Formula & Space group & System & Method & Remark & Computed band gap [eV] & measured \\
\hline
MgGeN2 & P3m1 & - & PBE0@PBE & - & 2.15 & MgGeN2 (Pna21): band gap = 4.28 eV (film, optical transmittance) \\
trigonal SnSiC2 & P3m1 & - & PBE0 & - & 2.60 & - \\
rhombohedral RbTaO3 & R3m & - & HSE06 hybrid DFT & - & 3.85 & - \\
RuAg4 & P-1 & - & DFT (PBE) & not the ground state & 0.00 & - \\
Al3GaN4 & Pm-3m & at 8 GPa & DFT (PBEsol) & - & 1.99 & Al0.75Ga0.25N (alloy, wurtzite, P63mc): band gap = 5.25 eV (film, 300 K, deep-UV photoluminescence) \\
trigonal In2Ga6Se5S3 & P3m1 & - & HSE06@PBE & - & 1.48 & - \\
monoclinic Ti2VPtGe4 & Pm & P = 4 GPa & DFT (PBE) & - & 0.00 & - \\
NbW2Mo & Pmmm & - & DFT (PBE) & - & 0.00 & - \\
monoclinic Al6Sb5As & Pm & - & HSE06 hybrid DFT & - & 1.44 & - \\
stishovite (SiO2) & P4_2/mnm & P = 3 GPa & PW91 & - & 5.15 & SiO2 (P42/mnm) at ambient pressure: optical gap = 8.75 eV (single crystal, 290 K, optical absorption threshold) \\
rhombohedral Cs4MnAs2Cl12 & R-3m & - & DFT (PBE) & - & 1.70 & - \\
R8 Si & R-3 & -1% strain applied along the [0001] axis & r2SCAN meta-GGA & doubtful: so small a gap may close between the k-points & 0.04 & unstrained Si (diamond, Fd-3m): band gap = 1.14 eV \\
beta-GaS & P63/mmc & - & DFT-LDA & - & 1.40 & band gap = 2.5 eV \\
cubic Ag2HgGe & F-43m & lattice parameters set to Ag2HgSn values & DFT (PBEsol) & - & 0.00 & - \\
cubic SiC7 & P-43m & (001) plane strained biaxially by +0.8% & DFT (PBE) & - & 2.49 & - \\
rhombohedral LaScB2O6 & R-3 & -1.5% strain applied along the [11-20] axis & PBE0 & - & 7.48 & - \\
tetragonal Mg2SSe & P-4m2 & - & HSE06@PBE & - & 3.67 & - \\
tetragonal LiOH & P4/nmm & - & GW (G0W0 from PBE) & - & 7.46 & - \\
hexagonal Sn6SiO8 & P6_3mc & -2.4% biaxial (0001) strain at constant perpendicular cell length & PBE+D3 & - & 1.30 & - \\
cubic SrCd3F8 & Pm-3m & - & GW (G0W0 from PBE) & - & 6.11 & - \\
Mg5In & P-62m & -0.75% uniaxial strain along [0001] & DFT-LDA & - & 0.00 & - \\
monoclinic BiSbSe3 & Cm & - & DFT-LDA & - & 0.00 & - \\
orthorhombic Pb4Cd2Se4TeS & Amm2 & - & RPBE & - & 0.00 & - \\
orthorhombic Ag6AlAs & Pmm2 & - & DFT (PBEsol) & - & 0.00 & - \\
zincite (ZnO) & - & - & GW (G0W0 from PBE) & - & 1.59 & band gap = 3.37 eV (powder, 10 K, photoluminescence) \\
monoclinic Hf2Zr3Ti3N8 & P2/m & (001) plane strained biaxially by -1.5% & vdW-DF-cx & - & 0.00 & - \\
cubic ScNiBi & F-43m & lattice parameters set to ScNiSb values & WC & - & 0.19 & - \\
tetragonal Pb2ZrTiO6 & P4mm & -3% biaxial (001) strain at constant perpendicular cell length & DFT (PBE) & - & 2.41 & - \\
orthorhombic AgGaOS & Pmm2 & - & r2SCAN+D3(BJ) & - & 0.00 & - \\
tetragonal HfVO4 & P-4m2 & - & PBEsol+U & - & 0.52 & - \\
monoclinic ZrTi5N6 & C2/m & +2.4% strain applied along the [010] axis & DFT (PBE) & - & 0.00 & - \\
hexagonal GaN & P6_3/mmc & - & GW (G0W0 from PBE) & - & 2.34 & GaN (wurtzite, P63mc): band gap = 3.42 eV (300 K) \\